First-principles data

Task: estimate the DFT (r2SCAN) result for SiGe (P-3m1).
Answer: theoretical minimum direct energy gap 0.961 eV

Task: estimate the DFT (r2SCAN) result for BrCs2I5Sn (I4mm).
Answer: theoretical minimum direct energy gap 0.555 eV
Experimentally, BrCs2I5Sn (alloy, Fm-3m) has a band gap of 1.38 eV (film, optical absorption edge).

Q: What does hybrid DFT (HSE06) give for CdO2Zn (R3m)?
A: The theoretical minimum direct energy gap is 1.358 eV.

Task: estimate the HSE06@PBE result for Ge2HfN8Si3 (C2) ((001)-plane biaxial strain: -3%, cell clamped out of plane).
Answer: theoretical minimum direct energy gap 3.381 eV

Task: estimate the hybrid DFT (HSE06) result for rhombohedral BiFeO3 (R3c).
Answer: theoretical minimum direct energy gap 3.311 eV and maximum local spin moment 3.914 Bohr magnetons
Experimentally, BiFeO3 (R3c) has an ordered moment of 4.11 μB (rhombohedrally distorted perovskite, single crystal, for Fe).

Task: estimate the HSE06@PBE result for an ultrathin sheet of Hf2Pt2S5Se3 (under an in-plane biaxial strain of +0.75%).
Answer: theoretical minimum direct energy gap 2.047 eV

Q: What does HSE06+D3(BJ)-ATM give for wurtzite AlN (P6_3mc) (lattice fixed to that of GaN)?
A: The theoretical minimum direct energy gap is 4.514 eV.
Experiment gives unstrained AlN (P63mc) a band gap of 6.28 eV.

Q: What does DFT (LDA) give for Cd3Se2Te2Zn (Cmm2) (uniaxial strain ε = +1.5% along [010])?
A: The theoretical minimum direct energy gap is 0.413 eV.